Crystal & Space group & System & Theory & Result & expt. \\
\hline
Al4SnGeTe2 & I-4 & -1.2% uniaxial strain along [110] & HSE06 & calculated direct gap Eg,dir 1.470 eV; harmonic mean of the directional hole effective masses 0.223 m₀; strain energy per atom 1.021 meV atom⁻¹; uniaxial stress (tension positive) -0.970 GPa & - \\
NbLu2LiO6 & P21/c, #14 & lattice fixed to that of LiLa2NbO6 & r2SCAN+D3(BJ) & calculated direct gap Eg,dir 4.030 eV & - \\
La2O3 & Pnma & - & HSE06 & calculated direct gap Eg,dir 4.106 eV & La2O3 (C-form, Ia-3): optical gap 5.6 eV (film, onset of strong absorption, UV absorption edge) \\
CS2 & Cmce, #64 & pressurized to 4 GPa & HISS & calculated direct gap Eg,dir 3.349 eV & - \\
ZnPbSeTe & Cc, #9 & lattice fixed to that of CdZnSeTe & HSE06 & calculated direct gap Eg,dir 1.494 eV & - \\
As2S3 & P-1 & - & HSE06+D3 & calculated direct gap Eg,dir 3.051 eV & As2S3 (phase not stated): smallest direct gap 2.8 eV (single crystal, absorption) \\
Ag4SnSiS2Te4 & Cm & +2.4% uniaxial strain along [010] & sX-LDA & calculated direct gap Eg,dir 0.881 eV & - \\
LiSb3O8 & C2/m, #12 & - & HSE06 & calculated direct gap Eg,dir 2.007 eV & - \\
KLaZrTiO6 & F-43m & - & PBEsol & calculated direct gap Eg,dir 2.304 eV & - \\
Si2CO6 & C2, #5 & - & LDA & calculated direct gap Eg,dir 6.269 eV & - \\
B3AlAs4 & Amm2 & - & r2SCAN+SOC & calculated direct gap Eg,dir 0.901 eV & - \\
palmierite-type V2Ba3O8 & - & - & r2SCANh & calculated direct gap Eg,dir 5.323 eV & optical gap 3.57 eV (powder, diffuse reflectance edge) \\
YKCs2Br6 & Fm-3m, #225 & - & B3PW91 & calculated direct gap Eg,dir 5.907 eV & - \\
ZrBa2O4 & I4/mmm, #139 & lattice fixed to that of Ba2AlO4 & r2SCAN & calculated direct gap Eg,dir 3.884 eV & - \\
CdZnRbBO3Cl2 & R3, #146 & pressurized to 0.5 GPa & HSE06 & calculated direct gap Eg,dir 5.348 eV & - \\
Al5GaInAs7 & R3m, #160 & lattice fixed to that of InGaAl5P7 & PBEsol & calculated direct gap Eg,dir 1.048 eV & - \\